LDA gives Zn2SeTe (P-4m2) (at a pressure of 6 GPa) a calculated band gap of 1.1 eV. Measurements on ZnSe0.5Te0.5 (alloy, F-43m) at ambient pressure find a band gap of 2.3 eV.
HSE06@PBE gives rocksalt SrO (Fm-3m) (at a pressure of 12 GPa) a calculated band gap of 5.0 eV. In the lab, SrO (NaCl type, Fm-3m) at ambient pressure shows a band gap of 6.0 eV (approximate).
HSE06@PBE predicts that quartz (SiO2) (P3121) ((0001)-plane biaxial strain: +1.2%) has a calculated band gap of 7.6 eV. In the lab, unstrained SiO2 (quartz, P3121) shows a band gap of 9.0 eV (approximate).
r2SCAN gives zincblende SiGe (-2.4% equibiaxial strain in (001), other strain components zero) a calculated band gap of 0.6 eV. Experiment gives Si0.5Ge0.5 (alloy, amorphous) an optical gap of 1.43 eV (film, hydrogenated a-Si,Ge:H, about 50 at.% Ge, magnetron sputtered, Tauc plot).
r2SCAN gives GaSrGeH (P3m1) a calculated band gap of 0.8 eV.
SCAN gives CdTe ((001)-plane biaxial strain: +2%) a calculated band gap of 0.9 eV. As measured, unstrained CdTe (zinc blende, F-43m) has a band gap of 1.5 eV.
HSE06@PBE predicts that GaYN2 (P3m1) has a calculated band gap of 2.0 eV.
r2SCAN+SOC predicts that Zn2CaSb2 (P-3m1) ((0001)-plane biaxial strain: -2%) (remark: doubtful: the gap is so narrow that the bands may be crossed or inverted) has a calculated band gap of 0.1 eV. As measured, unstrained Zn2CaSb2 (P-3m1) has a band gap of 0.26 eV (polycrystal, thermal gap from the Seebeck maximum).